Computed values

Calculations on calcium tungstate (I4₁/a, #88) with r²SCANh (remark: without LO-TO splitting) yield a highest zone-center phonon frequency of 943 cm⁻¹. Measurements on it find a highest zone-centre phonon of 912 cm⁻¹ (scheelite, single crystal, Raman, Ag mode). With LAK, we obtain for tetraberyllium boride (P4/nmm, #129) a bulk modulus of 143 GPa. In the lab, it shows a bulk modulus of 132 GPa (ceramic, contains BeO and BeB2 impurities, some porosity). With r²SCAN0, we obtain for rock-salt barium oxide an electronic permittivity of 3.52. Experimentally, it has an electronic permittivity of 4 (square of refractive index). Calculations on magnesium antimonide (P3̄m1, #164) with r²SCAN yield a volume of 26.2 Å³ per atom. As measured, it has a volume of 26.18 Å³/atom (diffraction). With revPBE, we obtain for cubic Hf3N4 (I-43d) a calculated band gap of 1.06 eV. In experiments on it, the band gap is 1.8 eV (cubic Th3P4 type, nearly direct; spectroscopy combined with theory, soft X-ray spectroscopy). Calculations on Tl₂TeBr₆ (P4/mnc, #128) with r²SCAN+D4 yield a formation energy of -0.71 eV per atom. Calculations on the lithium ytterbium tungsten oxide LiYbW₂O₈ (P2/c, #13) with PBE yield a volume of 12.5 Å³ per atom. In the lab, it shows a volume of 11.82 Å³/atom (diffraction). With B3LYP, we obtain for delta-aluminum oxyhydroxide (Pmn2₁, #31) an elastic constant C33 of 274 GPa, an elastic constant C44 of 123 GPa and an elastic constant C66 of 117 GPa. With PBE0, we obtain for cubic barium zirconate (Pm3̄m, #221) a calculated band gap of 5.47 eV. Experiment gives it a band gap of 5.0 eV (perovskite, powder, optical spectroscopy). With r²SCAN, corrected for spin-orbit coupling, we obtain for the potassium zinc tin selenide K₂ZnSn₂Se₆ (P4/ncc, #130) a calculated band gap of 1.88 eV. Measurements on K2ZnSn2Se6 (tetragonal) find a band gap of 1.71 eV. With vdW-DF2, we obtain for 413 MAX phase AlTi₄N₃ (remark: without LO-TO splitting) a highest zone-center phonon frequency of 557 cm⁻¹. As measured, AlTi4N3 (P63/mmc) has a highest zone-centre phonon of 592 cm⁻¹ (300 K, Raman scattering). With HSEsol, we obtain for CaTe₂O₅ (P2₁/c, #14) a formation energy of -1.69 eV per atom. With B3LYP, we obtain for Na₃WO₄Cl (P4/nmm, #129) a lattice constant a of 7.565 Å and a lattice constant c of 5.389 Å. Experiment gives it a = 7.518, c = 5.36 Å (293 K, diffraction). Calculations on ottemannite Sn2S3 (Pnma) with optB88-vdW yield a formation energy of -0.49 eV per atom. Experiment gives it a formation enthalpy of -63 kcal/mol (298 K). Calculations on wurtzite MgTe (P63mc) (on the r2SCAN+rVV10 structure) with DD-RSH-CAM with spin-orbit coupling yield a calculated least direct gap of 3.79 eV. In the lab, it shows a band gap of 3.49 eV (β, wurtzite, direct). With G0W0 and the Wannier-Mott model, for the lowest exciton, which may be dark or indirect, we obtain for Bi₃O₄Cl (C2/c, #15) (single point on the r2SCAN geometry) (remark: with the binding by the Wannier–Mott model) a calculated optical gap of 3.86 eV. Measurements on it find an optical gap of 2.79 eV (at an unstated temperature, on a powder). Calculations on C15 LaPt₂ (Fd3̄m, #227) with LDA yield a lattice constant a of 7.695 Å. As measured, LaPt2 (Fd-3m) has a = 7.774 Å (diffraction). Calculations on ZnAs2 (P21/c) (on the r2SCAN structure) with DD-RSH-CAM with spin-orbit coupling yield a calculated band gap of 0.91 eV. Experiment gives it a band gap of 1.05 eV (monoclinic, exciton optical spectroscopy). With r²SCAN+D4, we obtain for euclase (BeAlSiO₄(OH)) a volume of 8.6 Å³ per atom. As measured, it has a volume of 8.67 Å³/atom (diffraction). Calculations on chalcopyrite copper iron sulfide with B3LYP (remark: without LO-TO splitting) yield a highest zone-center phonon frequency of 339 cm⁻¹. With MACE-MPA-0 (a learned potential that was trained on PBE), at its own relaxed structure and not DFT's, we obtain for α-niobium dioxide (I4₁/a, #88) a volume of 12.2 Å³ per atom. Measurements on it find a volume of 11.68 Å³/atom (diffraction). Calculations on gamma-nickel orthosilicate with PBE yield a formation energy of -1.50 eV per atom. Experiment gives Ni2SiO4 (Fd-3m) a formation enthalpy of -328 kcal/mol, or -2.03 eV/atom (spinel, 298 K). Calculations on chalcopyrite zinc silicon phosphide (I4̄2d, #122) with r²SCAN+D3 yield an elastic constant C33 of 152 GPa, an elastic constant C44 of 78.9 GPa and an elastic constant C66 of 76.7 GPa. Calculations on vanadium(III) oxychloride (Pmmn, #59) with PBEsol yield a spin moment of V of 1.08 μB. In experiments on VOCl (Pmmn), the ordered moment is 1.3 μB (for V, roughly, at 2 K, by neutron diffraction, on a powder).